First-principles data

Calculations on LaIn (Imma, #74) with DFT (r2SCAN) yield a lattice parameter along the a axis of 4.312 Å, a b lattice parameter of 5.121 Å, a c of 10.99 Å, a density of 6.941 g/cc and a mean NN distance of 3.168 Å.
Calculations on Sr2SnS3Se (Ama2, #40) with GW (G0W0 from r²SCAN) yield a calculated E_g (direct) of 3.960 eV.
With DFT (r2SCAN), we obtain for AgAl3 (Pmmm) a compression modulus of 95 GPa.
With DFT (r2SCAN), we obtain for Ga2AlSb2As (Imm2) a volume per atom of 27 A^3/atom.
Calculations on Be2ZnCdSe4 (Pm, #6) with DFT (r2SCAN) (remark: doubtful) yield a m_h* (harmonic average over directions) of 0.704 mₑ.
As measured, unstrained SnSe (orthorhombic layered Pmcn, Pnma) has a smallest direct gap of 1.05 eV (300 K, polarised white-light reflection/transmission). Calculations on SnSe (P3m1) (-1.2% biaxial strain in the (0001) plane) with hybrid DFT (HSE06) (remark: doubtful) yield a calculated E_g (direct) of 1.757 eV.
With r²SCAN+D3(BJ)-ATM, we obtain for Mg3Ga2O6 (R3m, #160) a mean clamped-ion dielectric constant of 3.324, an orientationally averaged refractive index in the long-wavelength limit of 1.823 and a refractive index difference n_e − n_o of -0.059.
Calculations on TiW2N3 (Cm, #8) with SevenNet-0 (machine-learned potential) yield a formation energy of -0.7 eV per atom.